Simulation summary

Ti3MoGe2 (P4/mmm, tetragonal) by mBEEF -> mean atomic volume 16 A^3/atom
Si3GeS6Se2 (P1, triclinic) by optB88-vdW -> mean atomic volume 25 A^3/atom
4H-Ag (P63/mmc), -2.4% uniaxial strain along [11-20] by GFN1-xTB (tight binding) -> mean atomic volume 19 A^3/atom [measured: unstrained Ag (P63/mmc): volume 18.04 Å³/atom (diffraction)]
Hf2PbC (P63/mmc) by N12 -> mean atomic volume 17 A^3/atom